Calculated properties

We ran r2SCAN on Cl1 Cu2 H3 O3 in R$\bar{3}$m, no. 166 and found that its cell length a is 6.899 angstrom, its unit-cell edge length c is 13.75 angstrom, its density ρ is 3.753 g/cm^3, its mean distance to the closest neighbouring atom is 1.330 angstrom, its min. Cu–1NN distance is 1.962 angstrom and its longest Cu–neighbour distance in the first coordination sphere is 2.105 angstrom. When it is measured, a = 6.827, c = 14.041 Å (diffraction) and the density is 3.75 g/cm³ (paratacamite, calculated from X-ray cell).

When zinc tin nitride in P2$_1$/c, no. 14 is calculated with SevenNet-l3i5 (machine-learned potential), the mean atomic volume is 14.6 A^3/atom.